At the hybrid DFT (HSE06) level, a (100) slab of ordered Cd0.8Hg0.2Te (I-4m2, no. 119) (9.2 Å thick layer) shows an ionization energy of 5.68 eV. According to DFT (r2SCAN), the (100) surface of AcZnAsO (P4/nmm) (8.3 Å film) has a γ_surf of 0.87 J m-2. At the DFT-PBEsol level, substitutional Fe on the Ga site (site 3 of 3) in Al4Ga3N7 (Cm, no. 8) (1/6 substitution) shows a net spin magnetisation per cell of 5 Bohr magnetons and a highest spin magnetic moment among all atomic sites of 3.497 Bohr magnetons. At the hybrid DFT (HSE06) level, neutral interstitial H in W2BiAgO8 (C2/m, no. 12) (periodic cell with 24 atoms) shows a calculated width of the largest electronic gap close to EF of 2.145 eV, a calculated electronic gap between occupied and empty levels of 1.736 eV and a net spin magnetisation per cell of 1 Bohr magnetons. According to r2SCAN+D3(BJ), Sn2PtS6 (C2/m) has an E_form of -0.59 eV atom⁻¹. According to revPBE0, Li3TaO4 (C2/m) has a calculated width of the largest electronic gap close to EF of 5.004 eV and a calculated electronic gap between occupied and empty levels of 5.004 eV. When Li3TaO4 (alloy, Fm-3m) is measured, the band gap is 4.65 eV. At the DFT (LDA) level, Sn3HfS4Se2Te2 (Cm, no. 8) shows a DOS near EF (about ±0.4 eV) of 0.273 states/eV per atom. At the DFT (r2SCAN) level, AgAu2SrGe (Imm2, no. 44) shows an E_form of -0.46 eV atom⁻¹. At the DFT-PBEsol level, half-Heusler PbPtHf shows a hole effective mass (harmonic mean over directions) of 0.260 m0, a modulus of rigidity (Hill average) of 58.43 GPa, an isotropic Young's modulus in the Voigt–Reuss–Hill (VRH) scheme of 153.8 GPa, an elastic constant C11 of 206.4 GPa and an elastic constant C12 of 106.5 GPa. At the HSEsol level, a neutral vacancy on the Hf sublattice (site 2 of 3) in ordered Hf0.75Zr0.25Se1.75Te0.25 (P3m1, no. 156) (periodic cell with 36 atoms) shows a DOS near EF (about ±0.4 eV) of 0.215 states/eV per atom. According to hybrid DFT (HSE06), the (11-20) surface of Mg2Zn3S2Te3 (R3m) (6.3 Å film) has an ionization energy of 6.11 eV. According to DFT-PBEsol, a neutral O vacancy (next to 2 Ga and 4 Mg) in Mg6CuGaO8 (P4/mmm) (32-atom cell) has a DOS near EF (about ±0.4 eV) of 0.087 states/eV per atom. At the LDA+U level, a two-dimensional structure of CuO2 (R-3m, no. 166) (thickness of 2 layers) shows a WF of 7.98 eV. At the DFT (r2SCAN) level, substitutional Pt on the Pd site (site 1 of 2) in Pd2WNbSi2 (P2_1/m, no. 11) (1/8 substitution) shows an a of 6.402 Å, a b-axis lattice constant of 3.716 Å, a lattice constant c of 7.452 Å, an average nearest-neighbor distance at the 4-coordinate dopant site of 2.421 Å and a relative change in volume per atom of 0.258 %. According to DFT-PBEsol, AlNb4C3 MAX phase has a DOS near EF (about ±0.4 eV) of 0.309 states/eV per atom. According to r2SCAN+SOC, CuYSi (P6_3/mmc, no. 194) has a DOS near EF (about ±0.4 eV) of 0.417 states/eV per atom. According to hybrid DFT (HSE06), YLa3O6 (Cm, no. 8) has an average volume per atom of 15.6 Å3/atom. According to DFT-PBEsol, ordered Cs0.5Rb0.5LiMoO4 (P3, no. 143) has a direction-averaged optical dielectric constant of 2.736, a mean long-wavelength refractive index of 1.654 and a birefringence n∥ − n⊥ relative to the optic axis of 0.004. At the r2SCAN+rVV10 level, a (100) slab of Pd8Cr (I4/mmm, no. 139) (8.2 Å thick layer) (remark: not the ground state) shows a calculated band-gap energy of 0.00 eV. According to DFT (r2SCAN), a neutral vacancy on the Nb sublattice (4-fold site) in Nb5BaO8 (P4/m, no. 83) (periodic cell with 28 atoms) has an average outward breathing displacement of the defect's nearest neighbours of 0.015 Å and a max. displacement of host atoms of 0.112 Å. At the DFT (r2SCAN) level, Ag5Pt (P-62m, no. 189) shows a DOS near EF (about ±0.2 eV) of 0.271 states/eV per atom. At the sX-LDA level, a neutral Bi vacancy in Ga2SbBi (P-4m2) (32-atom cell) (remark: doubtful) shows a net spin magnetisation per cell of 1 Bohr magnetons. According to DFT (LDA), ordered Zr0.5Ti0.5Si0.5Ge0.5Te (Pmm2, no. 25) has a DOS near EF (about ±0.4 eV) of 0.279 states/eV per atom. At the GAM level, substitutional As on the Si site in Cu7Si (Fm-3m, no. 225) (1/4 substitution) shows a DOS near EF (about ±0.4 eV) of 0.257 states/eV per atom.